Simulation summary

| formula | symmetry | case | theory | remark | result | measured |
|---|---|---|---|---|---|---|
| FeSi5O12 | P2 | - | r2SCAN+U | - | density 2.71 g/cm³; energy above competing phases 106 meV/atom | - |
| ThZr2O6 | P-1 | - | r2SCAN meta-GGA | - | net magnetic moment 0.0 μB per atom | - |
| LiAgScInO4 | P21/m | - | r2SCAN meta-GGA | - | calculated least direct gap 2.27 eV | - |
| CsCa8Ga9Ta2Si6TeO42 | C2 | - | r2SCANh | - | net magnetic moment 0.0 μB per atom | - |
| CsZr6B3Te6 | P-31m | - | r2SCAN+rVV10 | - | volume 28 Å³ per atom | - |
| RbGdO2 | R-3m | - | r2SCAN meta-GGA | - | formation energy -2.9 eV per atom | - |
| K2Sc6Te9 | P-31m | - | r2SCAN+rVV10 | - | calculated band gap 0.0 eV | - |
| orthorhombic ZnSiN2 | Pna21 | - | DD-RSH-CAM with spin-orbit coupling | - | calculated excess of the least direct gap over the band gap by DD-RSH-CAM 0.37 eV | - |
| Co8Ga7Ge5 | P3m1 | - | r2SCAN meta-GGA | the magnetic order is undecided | largest atomic moment 0.44 μB; magnetisation 0.00 T; size of the spin polarisation at Fermi level 0.00 %; lead of parallel spins over the best other order 0.0 meV per magnetic atom | - |
| 2H epsilon-GaSe | - | - | optB86b-vdW | - | calculated band gap 0.7 eV | band gap = 2.0 eV (300 K) |
| B2O3 | P-62c | - | r2SCANh | - | net magnetic moment 0.0 μB per atom | - |
| antiperovskite La3InN | Pm-3m | (110) surface | r2SCAN meta-GGA | - | surface energy 1.0 J/m² | - |
| LaTaO4 | C2/c | - | HSEsol | - | static dielectric constant 19 | LaTaO4 (monoclinic P21/c): static permittivity = 21.2 (ceramic, 300 K, infrared reflectivity fit) |
| Ti2Ta2Re2AgIn | Pmma | - | r2SCAN meta-GGA | - | shear modulus 82 GPa; Young's modulus 210 GPa | - |
| Zr24RuW7N48 | Cm | neutral N vacancy, N-rich | r2SCAN meta-GGA | - | formation energy -1.4 eV | - |
| Sr3AlHfTaO9 | P3c1 | - | r2SCAN meta-GGA | - | net magnetic moment 0.0 μB per atom | - |
| Pr3Cu3Sb4 | I-43d | - | r2SCAN meta-GGA | - | density 7.75 g/cm³; energy above competing phases 2 meV/atom | - |
| Mg2GeO4 | P4122 | - | HSE06 hybrid DFT | - | static dielectric constant 8 | - |
| La3YS6 | P21/m | start: r²SCAN | G0W0@r2SCAN | - | least direct gap by G0W0 from r2SCAN 1.99 eV; excess of the least direct gap over the band gap by G0W0 from r2SCAN 0.00 eV | - |
| Li3MgMnAl3O8 | R-3m | (01-12) surface | r2SCAN+U | - | surface energy 0.9 J/m² | - |
| SiNCl | Pca21 | - | the RPA on parting layers (on PBEsol's orbitals, with r2SCAN+rVV10's spacing and relaxation) | - | exfoliation energy by the RPA 8.6 meV/Å² | - |
| defect chalcopyrite ZnAl2Te4 | - | - | HSE06 hybrid DFT | - | calculated least direct gap 2.53 eV; calculated band gap with spin-orbit coupling 2.24 eV; density 4.80 g/cm³; energy above competing phases -10 meV/atom | density = 4.95 g/cm³ (defect chalcopyrite, structure uncertain) |
| K2Pd2V2OS7(012) surface | P21 | - | r2SCAN+U+rVV10 | may be polar | surface energy 0.5 J/m² | - |
| K6MgTa2(PO4)6 | R-3 | - | HSE06 hybrid DFT | - | calculated band gap 5.3 eV | - |
| SrCu2SiO4 | I-42m | - | HSE06 hybrid DFT | - | calculated least direct gap 2.57 eV; calculated band gap with spin-orbit coupling 1.95 eV | - |
| Ca2Ir5Ga2 | R-3m | - | r2SCAN meta-GGA | - | formation energy -0.6 eV per atom | - |
| YTa3O9 | P21/m | - | r2SCAN meta-GGA | - | formation energy -3.3 eV per atom | - |
| FrPaS3 | Pm-3m | - | r2SCAN+rVV10 | - | bulk modulus 70 GPa | - |
| ordered Ta0.5Nb0.5C(20-21) surface | P63/mmc | - | r2SCAN meta-GGA | - | surface energy 2.5 J/m² | - |
| Nb2AlSiAs2 | P-4m2 | - | r2SCAN meta-GGA | - | shear modulus 95 GPa; Young's modulus 235 GPa | - |
| AuVO3 | Pbcm | - | r2SCAN meta-GGA | - | bulk modulus 14 GPa | - |
| ordered GaSb0.125As0.875(331) surface | F-43m | - | r2SCAN meta-GGA | may be polar | surface energy 0.8 J/m² | - |